First-principles data

When YAl₃N₄ [Cmmm, orthorhombic] is calculated with GW (G₀W₀@PBE), the calculated band gap is 2.6 eV.
When a two-dimensional (2D) nanosheet of BiSbSe₃ (-1% biaxial strain in its plane) is calculated with LDA, the calculated band gap is 0.7 eV.
When Nb₂O₅ [Pbam, orthorhombic] is calculated with PBE+D3(BJ), the calculated band gap is 2.6 eV. In experiments on Nb2O5 (phase not stated), the band gap is 3.4 eV (n-type).
We ran rev-vdW-DF2 on TaNb3P4 [C2] (-1.5% uniaxial strain along [100]) and found that its calculated band gap is 0.0 eV.
When Ag2SnSi [Pmn21] (on the lattice of Pt2SnSi) is calculated with r2SCAN, the calculated band gap is 0.0 eV.
We ran HSE06 on ordered Mg₀.₆Zn₀.₄O [R-3m, rhombohedral] (at 4 GPa) and found that its calculated band gap is 4.2 eV.
When CaPbHfTiO6 [Pm] (at 3 GPa) is calculated with LDA (remark: doubtful: the cells may differ in a second way, such as a distortion that only some of them made, so their differences needn't come from the stated change), the calculated band gap is 2.4 eV.
We ran r2SCAN on LiPdGaF₆ [P-31c, trigonal] and found that its calculated band gap is 0.0 eV.
When La2YLuO6 [Cm] is calculated with HSE06@PBE, the calculated band gap is 6.0 eV.
We ran HSE06@PBE on GaAlO3 [R-3] (at 3 GPa) and found that its calculated band gap is 6.0 eV. In experiments on GaAlO3 (alloy, R-3c), the band gap is 6.45 eV (film, XPS energy-loss onset).
When CaGa₂ [R-3m, rhombohedral] is calculated with r2SCAN, the calculated band gap is 0.0 eV.
When TiNbSe2Te2 [Pm] is calculated with PBEsol, the calculated band gap is 0.0 eV.
When RuPd₂NiGe₂ [P-4m2, tetragonal] (+0.5% biaxial strain in the (001) plane) is calculated with r2SCAN, the calculated band gap is 0.0 eV.
When TiZnGa₂ [P4/mmm, tetragonal] (+1% uniaxial strain along [001]) is calculated with LDA, the calculated band gap is 0.0 eV.
When TiNbCl₆ [Fm-3m, cubic] (at 1 GPa) is calculated with AM05, the calculated band gap is 0.0 eV.
When tetragonal BaTiO3 [P4mm] (-0.8% biaxial strain in the (110) plane) is calculated with TASK, the calculated band gap is 2.6 eV. Experimentally, unstrained BaTiO3 (tetragonal, P4mm) has a band gap of 3.3 eV.
When AgCrS₂ [R3m, rhombohedral] is calculated with PBE0, the calculated band gap is 2.6 eV.
When ordered Sr₀.₅Ca₀.₅RuO₃ [I-42m, tetragonal] (-3% uniaxial strain along [110]) is calculated with PBEsol, the calculated band gap is 0.0 eV.
When ordered Mg₀.₅Zn₀.₅O [P4/mmm, tetragonal] (-0.75% biaxial strain in the (100) plane) is calculated with HSE06@PBE, the calculated band gap is 3.3 eV. Measurements on Mg0.5Zn0.5O (alloy, P63mc) find a band gap of 4.5 eV (film).
When ordered Sr₀.₅Ca₀.₅ [Pmma, orthorhombic] is calculated with r2SCAN, the calculated band gap is 0.0 eV.
We ran PBE on C15 HfCo2 [Fd-3m] (+2% uniaxial strain along [001]) and found that its calculated band gap is 0.0 eV.
When Zn₃SeTe₂ [P3m1, trigonal] is calculated with GW (G₀W₀@PBE), the calculated band gap is 1.0 eV.
We ran PBEsol on a two-dimensional (2D) nanosheet of HfVSe₄ (-1% uniaxial strain along a shortest lattice vector) and found that its calculated band gap is 0.0 eV.
We ran PBE on In₂O₃ [R-3, rhombohedral] and found that its calculated band gap is 1.2 eV. Experimentally, In2O3 (Ia-3) has a band gap of 2.6 eV.
We ran HSEsol on t-HfO₂ and found that its calculated band gap is 6.2 eV. Experiment gives HfO2 (phase not stated) a band gap of 5.8 eV (approximate value).
We ran HSE06@PBE on ordered Zr₀.₇₅Hf₀.₂₅O₂ [Pmm2, orthorhombic] and found that its calculated band gap is 6.2 eV.
We ran PBEsol on YAg2 [P6/mmm] and found that its calculated band gap is 0.0 eV.
We ran r2SCAN+rVV10 on HfPtSe₄ [C2/m, monoclinic] and found that its calculated band gap is 0.2 eV.
When ScYAl₂O₆ [P-3m1, trigonal] (at 10 GPa) is calculated with HSE06, the calculated band gap is 5.8 eV.
When HFeO₂ [P-1, triclinic] (at 6 GPa) is calculated with HSE06, the calculated band gap is 3.3 eV.
When Pb₂TiSnO₆ [P4/mmm, tetragonal] (at 15 GPa) is calculated with HSE06, the calculated band gap is 2.9 eV.
We ran RPBE on MgCd3Hg3Te7 [R3m] (+1% biaxial strain in the (0001) plane) and found that its calculated band gap is 0.4 eV.